When L12 PtAu3 is calculated with PW91, the E_f is 0.0 eV atom⁻¹. We ran DFT-PBE on indium(III) antimonide (InSb) (remark: doubtful: the k-mesh, or the interpolation on it, may be too coarse) and found that its G_VRH is 14.39 GPa, its Young's modulus (Voigt–Reuss–Hill average) is 38.23 GPa, its elastic tensor component C11 is 51.66 GPa, its elastic tensor component C12 is 29.94 GPa, its elastic tensor component C44 is 17.38 GPa and its Poisson's ratio (Hill) is 0.329. Experimentally, it has a shear modulus of 24.2 GPa (zincblende, isotropic polycrystal average), a Young's modulus of 61.9 GPa (zincblende, isotropic polycrystal average), a C11 of 67.2 GPa (ZnS type, single crystal, adiabatic), a C12 of 36.45 GPa (300 K, ultrasound), a C44 of 30.2 GPa (single crystal, 300 K) and a Poisson's ratio of 0.298 (isotropic average of measured elastic constants).